B2 NiAl [No. 221], under 7.5 GPa / DFT-PBE / electronic DOS in a window of about ±0.2 eV centered on the Fermi energy: 0.408 states/eV per atom / average vF: 7.421 10⁵ m/s / Voigt–Reuss–Hill shear modulus: 82.53 GPa / E_Hill: 216.4 GPa / C11: 242.9 GPa / C12: 164.5 GPa [experiment: NiAl (Pm-3m) at ambient pressure: shear modulus 71.5 GPa (polycrystal, 295 K), C12 143.2 GPa (single crystal); NiAl (B2, Pm-3m) at ambient pressure: C11 212 GPa (single crystal, 298 K); NiAl (Pm-3m) at ambient pressure: Young's modulus 188 GPa (polycrystal, 298 K)]
B2 HfOs / rev-vdW-DF2 / electronic DOS in a window of about ±0.2 eV centered on the Fermi energy: 0.173 states/eV per atom / Voigt–Reuss–Hill shear modulus: 124.8 GPa / E_Hill: 317.1 GPa / C11: 422.6 GPa / C12: 133.4 GPa / C44: 113.1 GPa